{"compound": "InAu₅Pd₆", "space_group": "P2/m, monoclinic", "method": "r²SCAN", "arithmetic mean of the Voigt and Reuss shear moduli [GPa]": 39.68, "Hill Young's modulus E_H [GPa]": 110.0, "Poisson's ratio ν_H in the Hill approximation": 0.387, "longitudinal wave speed c_L in a polycrystal [km/s]": 3.821, "speed of sound (shear waves, polycrystal) [km/s]": 1.643, "Debye temperature Θ_D from the average sound velocity [K]": 217.7}
{"compound": "NbBiO₄", "space_group": "I4₁/amd, tetragonal", "method": "PBEsol", "lowest zone-centre optic mode frequency (negative when imaginary) [1/cm]": 50.43, "average ε_∞": 5.287, "polarization-averaged long-wavelength refractive index": 2.299, "signed birefringence (n_ε − n_ω)": 0.247}
{"compound": "AlRu₄Nb₃", "space_group": "R-3m, rhombohedral", "method": "LDA", "remark": "doubtful: the average over energy may be far from the value at the Fermi level itself, and can even change the other way", "density of states within about 0.2 eV of the Fermi energy [states/eV per atom]": 0.927}
{"compound": "WVCN", "space_group": "P3m1, trigonal", "system": "-0.8% [1-100] uniaxial strain", "method": "PBEsol", "calculated bandgap energy [eV]": 0.00}
{"compound": "Nb2BiS6", "space_group": "C2/m", "method": "MACE-MPA-0 (machine-learned potential)", "remark": "doubtful: it relaxed to a cell whose proportions differ from the given one's by over 8%; without LO-TO splitting", "highest Γ-point phonon frequency [1/cm]": 328}
{"compound": "TaSe₂", "space_group": "Fmm2, orthorhombic", "method": "HSEsol+SOC", "density of states within about 0.2 eV of the Fermi energy [states/eV per atom]": 0.492, "avg. Fermi velocity v_F [10⁵ m/s]": 3.862}
{"compound": "Hf3VSe8", "space_group": "R-3m", "method": "LDA", "remark": "doubtful: it includes the strain energy of another functional's geometry", "ΔH_f [eV per atom]": -1.10}
{"compound": "Ga₈TeSe₄S₃", "space_group": "P3m1, trigonal", "system": "-1.6% biaxial strain parallel to (0001)", "method": "HSE06+D3", "cell parameter a [Å]": 3.672, "c-axis length [Å]": 32.79, "mass per unit volume [g cm⁻³]": 4.759, "average nearest-neighbor distance [Å]": 2.412, "minimum distance from Te to its nearest neighbors [Å]": 2.564, "longest center-to-vertex distance in the Te coordination polyhedron [Å]": 2.564}
{"compound": "WC-type NbN", "space_group": "P-6m2", "system": "+0.75% shear strain between [1-100] and [0001]", "method": "HSE12", "calculated bandgap energy [eV]": 0.00, "measured": "unstrained NbN (Fm-3m): band gap 0 eV (a metal, no gap)"}
{"compound": "MnRb₂CsO₄", "space_group": "I-4, tetragonal", "system": "in the CsRb₂ReO₄ lattice", "method": "HSE06", "net magnetization [μ_B/atom]": 0.25}
{"compound": "Pu₂O₂S", "space_group": "P-3m1, trigonal", "method": "PBEsol+U+SOC", "largest single-site spin moment (m_max) [μ_B]": 4.624, "largest single-atom μ_orb (magnitude) [μ_B]": 2.651}
{"compound": "Al₂CdTe₄", "space_group": "P-42m, tetragonal", "method": "HSE06", "calculated bandgap energy [eV]": 2.23}
{"compound": "MoSbF₆", "space_group": "P-3, trigonal", "method": "r²SCANh", "remark": "not the ground state; doubtful: it includes the strain energy of another functional's geometry", "configurational energy (R-3 ordering taken as zero) [meV/atom]": 35.61}
{"compound": "CrVO4-type PVO₄", "space_group": "Cmcm, orthorhombic", "system": "magnetic ordering: 90° spiral", "method": "PBEsol", "net magnetization [μ_B/atom]": 0.00}
{"compound": "CdBr₂", "space_group": "I-42d, tetragonal", "method": "PET-OMAD-S (machine-learned potential)", "average volume per atom [Å^3/atom]": 34.4}
{"compound": "CdPtAu6", "space_group": "I4/mmm", "method": "r²SCAN", "density of states within about 0.2 eV of the Fermi energy [states/eV per atom]": 0.298, "arithmetic mean of the Voigt and Reuss shear moduli [GPa]": 20.96, "Hill Young's modulus E_H [GPa]": 60.13, "elastic stiffness c11 [GPa]": 173.2, "elastic stiffness c12 [GPa]": 144.1, "elastic stiffness c13 [GPa]": 144.5}